DFT results

- MgLa2SnO6 (No. 148), uniaxial strain ∥ [0001]: +0.8%: DFT (PBEsol) lowest optical phonon at the zone centre (negative if imaginary) -57.57 cm⁻¹, mean electronic relative permittivity 4.675, long-wavelength refractive index (mean over directions) 2.162, birefringence (extraordinary less ordinary index) -0.081
- IrRuSi2 (No. 31): DFT (r2SCAN) density 10.68 g/cm³, mean distance to the nearest neighbour 2.428 Å, lattice constant a 2.979 Å, lattice constant b 5.705 Å, lattice constant c 6.392 Å, mean distance from the Ru site to its 10 nearest neighbours 2.651 Å
- MgZn2S3 (No. 156), in the MgCd2S3 lattice: r2SCAN+rVV10 calculated band gap 2.12 eV
- AgNi2AlO4 (I-42m), -1.2% biaxial strain in the (110) plane: PBEsol+U net moment 0.50 μB/atom
- ordered Cs0.5K0.5HS (No. 6), under biaxial strain of +2% in the (100) plane, other dimensions fixed: evGW@r2SCAN calculated band gap 6.34 eV
- LaIrP (No. 109): DFT (PBEsol) lowest optical phonon at the zone centre (negative if imaginary) 82.04 cm⁻¹
- ordered Hg0.2Cd0.8S0.4Te0.6 (No. 160): MACE-MPA-0 (machine-learned potential) lowest optical phonon at the zone centre (negative if imaginary) 20.81 cm⁻¹
- VGeP (No. 129), in the TaGeP lattice: DFT (PBEsol) lowest optical phonon at the zone centre (negative if imaginary) 65.46 cm⁻¹
- rock-salt TaC, ε_biax = -1.5% in the (110) plane: DFT-LDA volume 10.5 Å³/atom; vs lab value: unstrained TaC (Fm-3m): volume 11.04 Å³/atom (diffraction)
- Ti4RhPd (No. 123), under biaxial strain of -3% in the (001) plane, other dimensions fixed: SCAN density of states within about 0.2 eV of the Fermi level 0.548 states/eV per atom
- Sc3Sb2Se (No. 71), uniaxial strain ∥ [100]: -3.6%: DFT (r2SCAN) longest distance from Se to its first shell of neighbours 2.893 Å, mean transverse strain 1.010 %
- TiCuCoAl (No. 216): DFT-LDA volume 12.2 Å³/atom
- Sn2C (Fm-3m): DFT (PBEsol) energy of formation 1.33 eV/atom
- ordered BeHg0.5Zn0.5Te2 (No. 25): DFT (r2SCAN) mean electron mass 0.28 m_e
- Hg3Ga3Te2SeI3 (No. 157): DSH calculated band gap 1.88 eV
- ordered In0.25Ga0.75Sb (No. 160): DFT (PBEsol) bulk modulus 48 GPa
- ordered Mg0.2Cd0.8S (No. 82): B3LYP calculated band gap 2.83 eV
- Cu3O (No. 162), external pressure of 12 GPa: r2SCAN-L density of states within about 0.2 eV of the Fermi level 0.216 states/eV per atom
- Y3LuGaB3 (Cm): DFT (PBEsol) calculated band gap 0.00 eV
- GeSi3 (Cmcm), -0.75% biaxial strain in the (001) plane: DFT (r2SCAN) volume 20.4 Å³/atom
- MgCdZnO3 (No. 164), uniaxial strain ∥ [0001]: -3%: DFT (PBEsol) (remark: doubtful) mean electronic relative permittivity 5.029, long-wavelength refractive index (mean over directions) 2.243
- Ag8CuNi (No. 65), ε_biax = -1.5% in the (001) plane: DFT (r2SCAN) lowest optical phonon at the zone centre (negative if imaginary) 67.71 cm⁻¹
- Sc2IrCu (No. 225): PET-OMAD-S (machine-learned potential) bulk modulus 129 GPa
- VSeTe (C2/m): rev-vdW-DF2 net moment 0.18 μB/atom
- BaFeTeO6 (No. 149): PBEsol+U net moment 0.44 μB/atom
- Na2ScSbTe4 (No. 10): DFT (r2SCAN) static permittivity 29.7
- SrCa2Al (No. 123): DFT-LDA lowest optical phonon at the zone centre (negative if imaginary) 72.95 cm⁻¹
- BaRu2GeAs (No. 107): PET-OMat-S (machine-learned potential) bulk modulus 60 GPa
- Ag2GeSeTe (P21/m): vdW-DF-cx calculated band gap 0.00 eV
- NaCl-type GaN: DFT (PBEsol) (remark: without LO-TO splitting) top optical phonon 242 cm-1; vs lab value: GaN (F-43m): highest zone-centre phonon 552 cm⁻¹
- Cs4OCl2 (No. 139): hybrid DFT (HSE06) calculated smallest direct gap 1.673 eV
- BeCdSe2 (No. 8), external pressure of 0.5 GPa: DFT (r2SCAN) volume 22.1 Å³/atom